Computed values

Compound	Symmetry	Case	Method	Remark	Result	lab value
ordered W₀.₅Mo₀.₅S₂	P6̄m2	-	GW (G0W0 from LDA)	-	calculated bandgap energy 1.28 eV	W0.5Mo0.5S2 (alloy, P63/mmc): band gap = 1.4 eV (photoluminescence at ambient conditions)
KO₃Cl	Pnma	sheared by +4.5% between the [001] and [100] axes	r²SCAN	-	total energy per atom referenced to zero strain 0.834 meV/atom; shearing stress (τ) 0.352 GPa	-
MgZnNF	P3m1	-	PBEsol	-	mean atomic volume 13.6 Å³ per atom	-
Ba₃GeSe₄	P4/mmm	-	PET-OMAD-S (machine-learned potential)	-	bulk modulus K 42 GPa	-
Na5CoSO2	P4/mmm	-1.5% biaxial strain in the (001) plane	MACE-MPA-0 (machine-learned potential)	without LO-TO splitting	highest Γ-point phonon frequency 647 cm⁻¹	-
CaTiO3	Pm-3m	-	GW (G0W0 from PBEsol)	-	calculated min. direct gap 3.911 eV	CaTiO3 (orthorhombic perovskite, Pnma): smallest direct gap = 3.5 eV (Gamma-Gamma, approximate)
TaSbO₅	I4mm	-	PBEsol	doubtful	hole effective mass (harmonic mean over directions) 1.437 m_e	-
TiMoN₂	Pmm2	-	LDA	-	mean atomic volume 9.4 Å³ per atom	-
ScAg₂Mg	Fm3̄m	-	revPBE	-	DOS within ~0.2 eV of E_F 0.721 states/eV per atom; average electron speed at the Fermi level 4.948 10⁵ m/s	-
2H-tin disulfide	P3̄m1	-	LDA	-	G_VRH 25.57 GPa; Hill-averaged Young's modulus 63.71 GPa; elastic stiffness constant C11 131.9 GPa; elastic stiffness constant C12 36.01 GPa; elastic stiffness constant C13 22.35 GPa	-
ordered W₁.₅Mo₀.₅Ru	Amm2	-	WC+SOC	-	calculated bandgap energy 0.00 eV	-
ordered Sn₀.₅Ge₀.₅	Fmmm	biaxial ε_∥ = +3%, (001) plane	PBE	-	cell length a 5.647 Å; b lattice parameter 6.284 Å; c-axis lattice parameter 11.07 Å; D_calc 6.470 g/cm³; average distance from each atom to its closest neighbor 2.775 Å; minimum first-shell coordination distance d_min of Sn 2.884 Å	-
CuAlCr4S8	F-43m	+2% uniaxial strain along [111], other dimensions held	PBE	-	average distance from each atom to its closest neighbor 2.337 Å; minimum first-shell coordination distance d_min of Al 2.306 Å; distance from Al to its farthest first-shell neighbor 2.323 Å	-
ordered Hf₀.₂₅Ti₀.₇₅O₂	I4̄2m	using the HfZr₃O₈ cell parameters	PBEsol	-	average distance from each atom to its closest neighbor 1.944 Å; average of the 4 shortest interatomic distances from the Ti site 1.942 Å	-
Ti₃Mo₃C₂N₄	P3̄m1	sheared by +3.6% between the [112̄0] and [11̄00] axes	r²SCAN	-	average distance from each atom to its closest neighbor 2.151 Å; minimum first-shell coordination distance d_min of N 2.157 Å; distance from N to its farthest first-shell neighbor 2.206 Å	-
SiHfO₄	Cmmm	-	PBEsol	-	mean atomic volume 10.1 Å³ per atom	SiHfO4 (I41/amd): volume = 10.73 Å³/atom (diffraction)
3C-silicon carbide	F4̄3m	-	r²SCAN	-	CBM effective mass 0.29 m_e	electron mass = 0.31 m_e (zincblende)
LaSi₂TaO₈	I4̄m2	under 7.5 GPa pressure	r²SCAN	-	lowest zone-center optical phonon frequency (negative if imaginary) 32.37 cm⁻¹	-
Au₂Sn	P6₃/mmc	-	WC	doubtful: it includes the strain energy of another functional's geometry	ΔH_f -0.04 eV per atom	-
ordered TlCl₀.₅I₀.₅	P4/mmm	-	HSE06@PBE	-	calculated min. direct gap 2.285 eV	-
LiGa₃	Pm3̄m	-	BLYP	-	bulk modulus K 30 GPa	-
ordered Zr₀.₅Hf₀.₅C	R3̄m	-	r²SCAN	-	lowest zone-center optical phonon frequency (negative if imaginary) 156.7 cm⁻¹	-
RbSnBr₃ (rubidium tin bromide)	Pm3̄m	biaxial ε_∥ = +1%, (111) plane	PET-MAD-S 1.6+D3(BJ) (machine-learned potential)	without LO-TO splitting	highest Γ-point phonon frequency 68 cm⁻¹	-
Ga2Al2PAs3	P-4m2	-	LDA	-	hole effective mass (harmonic mean over directions) 0.179 m_e	-
InGaSe2	P-3m1	+2.4% biaxial strain in the (0001) plane	PET-OMAD-S+D3(BJ) (machine-learned potential)	-	mean atomic volume 26.0 Å³ per atom	-
ordered Mg₀.₂₅Zn₀.₇₅O	P3m1	biaxial ε_∥ = -1%, (0001) plane	PBEsol	-	mean atomic volume 11.7 Å³ per atom	-
ZrIr₄Ga	F4̄3m	-	PBEsol	-	DOS within ~0.2 eV of E_F 0.975 states/eV per atom	-
BaAl₂HfO₆	Imm2	-	PBEsol	-	calculated bandgap energy 3.89 eV	-
NbRu	R3̄m	-	r²SCAN	-	mean atomic volume 15.9 Å³ per atom	NbRu (P4/mmm): volume = 15.21 Å³/atom (diffraction)
LiInO₂ (lithium indium oxide)	P4/mmm	under 20 GPa pressure	rev-vdW-DF2	without LO-TO splitting	highest Γ-point phonon frequency 775 cm⁻¹	-
In2Ga2SSe3	P3m1	-3% uniaxial strain along [11-20], other dimensions held	PBE+D3(BJ)	-	average distance from each atom to its closest neighbor 2.521 Å; minimum first-shell coordination distance d_min of S 2.394 Å; distance from S to its farthest first-shell neighbor 2.423 Å	-
Al₂ZnO₄ spinel	Fd3̄m	-	LDA	-	calculated min. direct gap 3.723 eV	-